Simulation summary

trigonal MgCdZn₂O₄ (magnesium cadmium zinc oxide) [P3m1, #156], -2.25% biaxial strain in the (0001) plane by r2SCAN meta-GGA => calculated band gap 0.76 eV
monoclinic GeSi₃C₄ [Cm, #8], +1.5% shear strain between [001] and [010] by PET-MAD-S 1.6 (machine-learned potential) => energy relative to the unstrained cell 1.236 meV/atom, shear stress 2.539 GPa
FePt4Co3 [P-4m2], +1.5% biaxial strain in the (001) plane, other dimensions held by GGA-PBEsol => mean distance to the nearest neighbour 2.600 Å, shortest distance from Co to its first shell of neighbours 2.563 Å, longest distance from Co to its first shell of neighbours 2.730 Å
CdZrCSe [P3m1], +2% uniaxial strain along [0001] by r2SCAN meta-GGA => energy relative to the unstrained cell 1.560 meV/atom, uniaxial stress, positive in tension 1.037 GPa
Pb3C2Ge [Imm2] by r2SCAN+rVV10 => density of states within about 0.2 eV of the Fermi level 0.154 states/eV per atom
OsSbSe [P21/c], +2.4% biaxial strain in the (001) plane, other dimensions held by PW91 (remark: doubtful) => hole mass (harmonic mean over directions) 1.150 m_e
trigonal TaTiCN [P3m1, #156] by PET-OMAD-S (machine-learned potential) => formation energy -0.95 eV per atom
trigonal Re₂SSe₃ [P3m1, #156], on the lattice of W2SSe3 by GGA-PBE => density of states within about 0.2 eV of the Fermi level 0.818 states/eV per atom
orthorhombic Pb₂SSe [Pmmn, #59], at 1.5 GPa by HSE06 hybrid DFT => calculated band gap 0.77 eV; vs measured: PbS0.5Se0.5 (alloy, Fm-3m) at ambient pressure: band gap 0.33 eV (300 K)
rhombohedral TiV₃O₆ (titanium vanadium oxide) [R3, #146] by vdW-DF-cx => calculated band gap 0.00 eV
In4AlSb5 [R3m] by vdW-DF => calculated band gap 0.00 eV
hexagonal CaHgSnSe₃ (calcium mercury tin selenide) [P6̄, #174] by TASK => electron effective mass 1.28 electron masses